With PBEsol, we obtain for Rb2CaZnF6 (Fm-3m, no. 225) a cell volume per atom of 15 Å3/atom.
Calculations on FrCsTiCl6 (F-43m, no. 216) with PBEsol yield a cell volume per atom of 30 Å3/atom.
Calculations on WRu3C4 (R3m, no. 160) with LDA (remark: doubtful: it relaxed to a cell whose proportions differ from the given one's by over 8%) yield a cell volume per atom of 11 Å3/atom.
Calculations on Ba2CaSnS4 (P2/m, no. 10) with PBEsol yield a cell volume per atom of 27 Å3/atom.
With PET-MAD-S 1.6 (machine-learned potential), we obtain for MgHf4InN2 (P-6m2) a cell volume per atom of 17 Å3/atom.
Calculations on 15R-silicon carbide (+0.8% isotropic strain within the (11-20) plane) with Tersoff (force field) yield a cell volume per atom of 10 Å3/atom. Measurements on unstrained SiC (P3m1) find a volume of 10.33 Å³/atom (diffraction).
Calculations on PbS2 (Fd-3m) with r²SCAN yield a cell volume per atom of 26 Å3/atom.
With PBEsol, we obtain for HfSiC2 (Pmc21, no. 26) (-3.6% isotropic strain within the (001) plane) a cell volume per atom of 12 Å3/atom.
With HSE12, we obtain for PbCu2O3 (Cmmm, no. 65) a cell volume per atom of 14 Å3/atom.
Calculations on ordered Mg0.5Cd0.5S0.5Se0.5 (R3m, no. 160) (-0.75% isotropic strain within the (0001) plane) with PET-OMAD-S (machine-learned potential) yield a cell volume per atom of 25 Å3/atom.
Calculations on Al3As2N (Cmc21) with PBEsol yield a cell volume per atom of 18 Å3/atom.
Calculations on ordered RbCd0.5Hg0.5Sb (P-6m2, no. 187) with PET-MAD-S 1.6 (machine-learned potential) yield a cell volume per atom of 37 Å3/atom.
Calculations on Ti3MoIr2 (Cmmm) (+0.5% biaxial strain in the (001) plane) with r²SCAN yield a cell volume per atom of 15 Å3/atom.
Calculations on Al2SeSCl2 (P-1) with MACE-MPA-0+D3(BJ) (machine-learned potential) yield a cell volume per atom of 26 Å3/atom.
Calculations on CaNa2S2 (P-3m1, no. 164) with rev-vdW-DF2 yield a cell volume per atom of 23 Å3/atom.
Calculations on HgBiOTe (Cmme, no. 67) (at 1.5 GPa) with MACE-MPA-0 (machine-learned potential) yield a cell volume per atom of 23 Å3/atom.
With r²SCAN, we obtain for WPd2 (Immm, no. 71) a cell volume per atom of 15 Å3/atom.
Calculations on Sc2NiAs (Amm2, no. 38) with r²SCAN yield a cell volume per atom of 18 Å3/atom.
With SOGGA, we obtain for IrInS (Pmn21, no. 31) a cell volume per atom of 18 Å3/atom.
With HSE06, we obtain for SrCuAgGeS3Se (P1, no. 1) (remark: doubtful: this method may have relaxed the cell to another structure than the given one) a cell volume per atom of 22 Å3/atom.
With BEEF-vdW, we obtain for PdPtAuCu2 (Cm, no. 8) a cell volume per atom of 15 Å3/atom.
Calculations on Ca2NiPdIn4 (Amm2, no. 38) with MACE-MPA-0 (machine-learned potential) yield a cell volume per atom of 23 Å3/atom.
With HSE06, we obtain for CsKZnSiTe4 (I222, no. 23) a cell volume per atom of 35 Å3/atom.
With r²SCAN, we obtain for VIr2Zn (P4/mmm, no. 123) (+1% isotropic strain within the (001) plane) a cell volume per atom of 14 Å3/atom.